Calculated properties

Within GFN1-xTB (tight binding), ordered Si₀.₅Ge₀.₅ (R3̄m) is found to have a lowest Γ-point phonon frequency excluding acoustic modes (imaginary reported as negative) of 69.31 cm⁻¹. Within DFT-PBE, TiCr₂NbO₈ (Cmmm) (at 4 gigapascals) is found to have a unit-cell edge length a of 6.443 Å, a b-axis lattice constant of 6.481 Å, a c-axis length of 5.975 Å, a theoretical density of 4.962 g/cc, a mean distance to the closest neighbouring atom of 1.947 Å and an avg. NN distance at the Cr site (6 neighbors) of 1.945 Å. Within DFT-r2SCAN, NiO (P42/mmc) (-1% uniaxial strain along [100]) is found to have a strain-induced change in total energy of 0.841 meV per atom and a uniaxial stress (tension positive) of -2.786 GPa. YFe₃GaBi (P6̄m2) was studied in DFT-PBEsol, where its unit-cell edge length a equals 5.394 Å, its c-axis length equals 4.064 Å, its theoretical density equals 8.678 g/cc, its mean distance to the closest neighbouring atom equals 2.591 Å, its smallest first-neighbour distance of yttrium equals 3.114 Å and its d_max from Y to its first coordination shell equals 3.380 Å. A 2D form of GaS (at the lattice parameters of GaSe) was studied in PW91, where its E_vac − E_CBM equals 4.85 eV. α-PbO2-type SnO₂ (Pbcn) was studied in SCAN, where its calculated band-gap energy equals 1.98 eV. Experimentally, SnO2 (Pbcn) has a band gap of 3.74 eV (film, optical transmission). Within HSEsol, TlPbI₃ (Cmcm) (+1.5% [001]/[100] shear strain) is found to have a calculated lowest direct bandgap of 2.806 eV. In experiments on unstrained TlPbI3 (Cmcm), the band gap is 2.3 eV. Within DFT (LDA), In2TeSe (R3m) is found to have a lowest Γ-point phonon frequency excluding acoustic modes (imaginary reported as negative) of 37.66 cm⁻¹. AuInSeTe (R3m) (+1.6% [0001] uniaxial strain) was studied in MACE-MPA-0 (machine-learned potential), where its strain-induced change in total energy equals 0.653 meV per atom and its uniaxial stress (tension positive) equals 0.393 GPa. Within PET-OMAD-S (machine-learned potential), Au (Cmcm) (remark: doubtful) is found to have a ΘD (elastic) of 152.8 K. In experiments on Au (phase not stated), the Debye temperature is 165 K (low temperature limit). Within PET-OMat-S (machine-learned potential), Cd₂WGeO₆ (R3) is found to have a G_VRH of 31.63 GPa, a Young's modulus E in the Hill approximation of 84.96 GPa, a second-order elastic constant C11 of 160.4 GPa, a second-order elastic constant C12 of 87.14 GPa, a second-order elastic constant C13 of 64.75 GPa and a second-order elastic constant C33 of 97.37 GPa. SnGeO4 (P21/c) (-0.5% biaxial strain in the (001) plane) was studied in vdW-DF2, where its strain-induced change in total energy equals 0.418 meV per atom and its direction-averaged in-plane stress σip (positive for tension) equals -1.086 GPa. Within DFT-PBEsol, YMn₃V₃Ge₆ (P6mm) (at the lattice parameters of YMn₃Nb₃Ge₆) is found to have a mean distance to the closest neighbouring atom of 2.602 Å and an avg. NN distance at the V site (10 neighbors) of 2.693 Å. Within rev-vdW-DF2, V₂OTeI₂ (P4mm) (at 4 gigapascals) is found to have an atomic volume of 20.9 Å³ per atom. Within DFT-PBE, ordered Ge₀.₂₅Si₀.₇₅O₂ (Cmmm) (-0.8% biaxial strain parallel to (001)) is found to have a me* of 0.43 m₀. Li₂PdIn (F4̄3m) (+2.25% [111] uniaxial strain) was studied in DFT-PBEsol, where its DOS near EF (about ±0.2 eV) equals 0.371 states/eV per atom, its average band velocity magnitude at EF equals 8.828 10⁵ m/s, its strain-induced change in total energy equals 2.162 meV per atom and its uniaxial stress (tension positive) equals 2.195 GPa. Within rev-vdW-DF2, Zn₃In₂S₆ (P3m1) is found to have a unit-cell edge length a of 3.882 Å, a c-axis length of 18.32 Å, a theoretical density of 4.295 g/cc and a mean distance to the closest neighbouring atom of 2.388 Å. Experiment gives it a = 3.87, c = 18.9 Å (X-ray diffraction). Experiment gives Zn3In2S6 (hexagonal) a density of 4.23 g/cm³. Within DFT (LDA), NaCd₂ (Fd3̄m) (remark: doubtful: it includes the strain energy of another functional's geometry) is found to have an E_f of -0.07 eV/atom. In the lab, NaCd2 (γ) shows a formation enthalpy of -35 kJ/mol. ordered CdSe₀.₅Te₀.₅ (P3m1) was studied in HSE06@PBE, where its calculated lowest direct bandgap equals 0.935 eV. Within PET-OMat-S+D3(BJ) (machine-learned potential), Tl2Al2SSe3 (P3m1) (-0.8% uniaxial strain along [1-100]) is found to have an atomic volume of 26.0 Å³ per atom. Within DFT-PBE, NbNiSi (P4₂22) is found to have an atomic volume of 15.6 Å³ per atom. Within PBE+U, BaSr3V2O9 (P63/mmc) is found to have a net spin moment of 0.00 Bohr magnetons per atom. Within AM05+SOC, LuTaPtZn (P4mm) is found to have a DOS near EF (about ±0.2 eV) of 0.708 states/eV per atom and an average band velocity magnitude at EF of 3.548 10⁵ m/s. Within DFT (LDA), HfW₃C₂ (P6₃/mmc) is found to have a DOS near EF (about ±0.4 eV) of 0.727 states/eV per atom. Within BLYP, W₂CO (P6̄m2) (at the lattice parameters of Nb₂CO) is found to have a calculated band-gap energy of 0.00 eV. ordered Hf₀.₆Zr₀.₄N (R3̄m) (-1% biaxial strain parallel to (0001)) was studied in MACE-MPA-0 (machine-learned potential), where its strain-induced change in total energy equals 3.156 meV per atom and its direction-averaged in-plane stress σip (positive for tension) equals -4.303 GPa. Within WC, TaSnC₂ (P6₃mc) (at 5 gigapascals) is found to have a DOS near EF (about ±0.2 eV) of 0.307 states/eV per atom. Within PBE+U, NaNiSn₃O₈ (Cm) is found to have a maximum local spin moment of 1.420 μB. ordered Rb₀.₅K₀.₅LaTe₂ (C2/m) (+1.5% [001] uniaxial strain) was studied in DFT-PBE, where its d_max from K to its first coordination shell equals 3.667 Å and its mean transverse strain ε_trans equals -0.418 %. K₂TaSbO₆ (P4/mmm) was studied in revTPSS (remark: doubtful: it includes the strain energy of another functional's geometry), where its E_f equals -2.11 eV/atom. Within DFT-PBE, YInGa₂O₆ (Cm) is found to have a calculated lowest direct bandgap of 1.968 eV. Within DFT-PBE, Pb11Si (P1) is found to have a theoretical density of 10.36 g/cc, a mean distance to the closest neighbouring atom of 3.378 Å, a unit-cell edge length a of 6.136 Å, a b-axis lattice constant of 7.877 Å, a c-axis length of 8.647 Å and an avg. NN distance at the Pb site (4 neighbors) of 3.431 Å.